First-principles data

- MgCdHgSe3 (space group C2221): DFT (r2SCAN) density 5.638 g/cm³, mean nearest-neighbour distance 2.601 angstrom, length of lattice vector a 6.094 angstrom, b-axis lattice constant 18.19 angstrom, length of lattice vector c 6.102 angstrom, mean distance between the selenium site and the 4 closest atoms 2.637 angstrom
- intermetallic AgSnBi (space group P4/nmm): hybrid DFT (HSE06) (remark: doubtful: it includes the strain energy of another functional's geometry) energy relative to the F-43m ordering -1.520 meV/atom
- intermetallic Ca2Rh3Zn (space group R-3m), ε_[0001] = +2%, uniaxial: DFT (r2SCAN) mean density of states in a window of roughly ±0.2 eV centred on EF 0.851 states/eV per atom, strain energy per atom 3.457 meV/atom, uniaxial stress (tension positive) 3.027 GPa
- monoclinic Y2O3 (space group C2/m), +4.5% biaxial strain parallel to (010): PET-MAD-S 1.6+D3(BJ) (machine-learned potential) atomic volume 14.5 Å³/atom [measured: unstrained Y2O3 (Ia-3): volume 14.91 Å³/atom (diffraction)]
- KLaSn2O6 (potassium lanthanum tin oxide) (space group P4/mmm), ε_[100] = +1.2%, uniaxial: DFT (PBEsol) conduction-band effective mass 0.20 m_e
- HfZr2PtS8 (hafnium zirconium platinum sulfide) (space group P2/m): SCAN (remark: doubtful: it includes the strain energy of another functional's geometry) formation energy from the elements -1.44 eV atom⁻¹
- Zr2WHf2C5 (zirconium tungsten hafnium carbide) (space group R-3m): PET-OMAD-S (machine-learned potential) formation energy from the elements -0.79 eV atom⁻¹
- intermetallic TiV3W8 (space group P-4m2): MN15-L (remark: doubtful) mean density of states in a window of roughly ±0.4 eV centred on EF 0.829 states/eV per atom, spin polarization near EF 38.57 %, maximum local spin moment 1.615 μ_B
- ZnIr2Ge (space group Fm-3m): PET-OMat-S (machine-learned potential) (remark: without LO-TO splitting) highest-frequency Γ mode without LO–TO splitting 205 cm^-1
- Ca2OsBiO6 (calcium osmium bismuth oxide) (space group R-3): PBEsol+SOC maximum local spin moment 1.643 μ_B, maximum absolute local orbital moment 0.122 μ_B
- intermetallic Rh4Zn3Sn (space group I4/mmm): PET-MAD-S 1.6 (machine-learned potential) (remark: without LO-TO splitting) highest-frequency Γ mode without LO–TO splitting 225 cm^-1
- Sr3Mg2Ag2As4 (strontium magnesium silver arsenide) (space group P-3m1): hybrid DFT (HSE06) calculated energy gap 0.79 eV
- In2Ga3P4As (space group R3m): PET-OMAD-S (machine-learned potential) incompressibility 69 GPa
- FeBiO (iron bismuth oxide) (space group R-3m): GAM (remark: doubtful) spin polarization near EF -65.53 %
- AuSnSb (gold tin antimonide) (space group P3m1): DFT (PBEsol) incompressibility 66 GPa
- SrMg2P2O8 (space group R-3): mBJ conduction-band effective mass 0.51 m_e
- B4PNSb2 (space group Pmm2): PET-MAD-S 1.6 (machine-learned potential) formation energy from the elements 0.38 eV atom⁻¹
- Mo3TaSe8 (molybdenum tantalum selenide) (space group P-3m1): rVV10 mean density of states in a window of roughly ±0.4 eV centred on EF 0.516 states/eV per atom
- CsKVF2Br4 (space group I-4m2): MS2 total magnetic moment per atom 0.11 μ_B/atom
- Zr4NiIrGe2Si2 (space group Cm): DFT (PBEsol) atomic volume 16.5 Å³/atom
- Sc3Ti5N8 (scandium titanium nitride) (space group R-3m): DFT (PBEsol) atomic volume 9.9 Å³/atom
- HgCdSeTe (space group R3m): DFT (r2SCAN) atomic volume 32.4 Å³/atom
- intermetallic HfFe2In (space group P4/mmm): MACE-MPA-0 (machine-learned potential) atomic volume 15.5 Å³/atom
- intermetallic HfCu4Cd (space group F-43m): hybrid DFT (HSE06) formation energy from the elements -0.13 eV atom⁻¹